| Crystal | Symmetry | Case | experiment | Method | Remark | Result |
|---|---|---|---|---|---|---|
| hexagonal LiYbPb | P-6m2 | - | - | r²SCAN | - | E_form -0.65 eV per atom |
| Cd4ZnS5 | I-4m2 | - | - | r²SCAN | - | unit-cell edge length a 4.072 angstrom; c-axis lattice parameter 29.16 angstrom; density 4.639 g/cm3; average distance from each atom to its closest neighbor 2.489 angstrom; shortest S–X distance (X in the first shell) 2.374 angstrom; maximum first-shell bond length around sulfur 2.541 angstrom |
| tetragonal Zr2CuAu3 | P4mm | - | - | MACE-MPA-0 (machine-learned potential) | - | atomic volume 18.4 Å³ per atom |
| hexagonal Hf2CAs | P63/mmc | - | - | r²SCAN | - | c33 345.3 GPa; c44 156.2 GPa; Poisson's ratio ν_H in the Hill approximation 0.229; longitudinal wave speed c_L in a polycrystal 5.406 km/s; v_t (polycrystal) 3.206 km/s; Debye temperature (elastic) 420.9 K |
| monoclinic Ge10SiC | Cm | - | - | PET-OMAD-S (machine-learned potential) | - | atomic volume 20.4 Å³ per atom |
| monoclinic C2HgN2Se2 | P21/c | -3% [010] uniaxial strain | - | r2SCAN+D3(BJ) | - | atomic volume 21.0 Å³ per atom |
| orthorhombic BiSbO2Se | Cmmm | (001) in-plane biaxial strain of -2.25%, no out-of-plane cell relaxation | - | MS1 | - | calculated energy gap 0.00 eV |
| C12H14Cl4N4O2Pt | P-1 | at 1.5 GPa | - | GLLB-SC | doubtful | harmonic mean of the directional hole effective masses 3.961 m_e |
| Mg2LaTaO6 | R-3 | at 5 GPa | - | r²SCAN | - | strong-absorption onset (α = 10 μm⁻¹) 5.036 eV; optical reflectivity at a wavelength of 589 nm 12.04 %; real part of the complex refractive index at 589 nm 2.063; optical constant k at λ = 589 nm 0.000; real part of the complex refractive index at 193 nm 2.203; optical constant k at λ = 193 nm 1.004 |
| rhombohedral BaBiO3 | R-3 | - | a = 6.179, c = 15.039 Å (diffraction); BaBiO3 (orthorhombic): density = 7.88 g/cm³ | GGA-PBEsol | - | density 7.989 g/cm3; average distance from each atom to its closest neighbor 2.260 angstrom; unit-cell edge length a 6.181 angstrom; c-axis lattice parameter 14.87 angstrom; shortest interatomic distance involving Bi 2.137 angstrom |
| tetragonal YCu2AlGa | I4mm | at 5 gigapascals | - | GGA-PBEsol | - | atomic volume 16.1 Å³ per atom |
| Al3GaN4 | P3m1 | - | - | r²SCAN | without LO-TO splitting | highest optical phonon frequency at Γ 835 cm-1 |
| tetragonal MgTaAg6 | P4/mmm | - | - | r²SCAN | - | min. optical phonon freq. at Γ (imag. as negative) 71.51 cm-1 |
| rhombohedral SbBSe | R-3m | (0001) biaxial strain, ε = +3% | - | r2SCAN+rVV10 | - | calculated energy gap 0.00 eV |
| tetragonal SrMoPO2 | P4/mmm | at 16 gigapascals | - | MS-B86bl | - | N(E) within ~0.2 eV of E_F 0.285 states/eV per atom |
| Ga3B3As4P2 | P3m1 | - | - | r²SCAN | - | atomic volume 17.3 Å³ per atom |
| C7H4BrNS | P21 | - | - | DD-r2SCANH | - | calculated lowest direct bandgap 4.766 eV |
| orthorhombic FeCoB2 | Amm2 | - | - | GGA-PBEsol | - | net spin moment 0.18 Bohr magnetons per atom |
| trigonal ZnPtF6 | P-31c | - | - | TM | doubtful: it includes the strain energy of another functional's geometry | E_form -1.77 eV per atom |
| rhombohedral TiSn3S7Se | R3m | -2% [0001] uniaxial strain | - | r²SCAN | - | strain energy 2.675 meV per atom; uniaxial tensile stress (negative in compression) -1.760 GPa |
| tetragonal Cr3Al4 | I4/mmm | (001) biaxial strain, ε = -2.4% | - | GGA-PBEsol | - | strain perpendicular to the (001) plane 2.998 % |
| TaW3Ir2 | Cmmm | on the lattice of TaW3Cu2 | - | r²SCAN | - | average distance from each atom to its closest neighbor 2.656 angstrom; mean bond length between the Ir site and its 14 nearest neighbours 2.848 angstrom |
| rhombohedral Sr2TiBiO6 | R-3 | - | - | N12-SX | - | N(E) within ~0.2 eV of E_F 0.184 states/eV per atom |
| monoclinic C18H10I2O2S2 | P21/c | - | - | r2SCAN+D3(BJ) | - | density 2.205 g/cm3; average distance from each atom to its closest neighbor 1.288 angstrom; unit-cell edge length a 5.145 angstrom; b-axis lattice constant 16.28 angstrom; c-axis lattice parameter 10.53 angstrom; angle β between the conventional lattice vectors a and c 100.1 deg |